Computed values

β-NaFeO2-type magnesium silicon nitride; QSGW; least direct gap by QSGW: 7.64 eV [experiment: MgSiN2 (Pna21): smallest direct gap = 6.35 eV (film, optical transmittance)]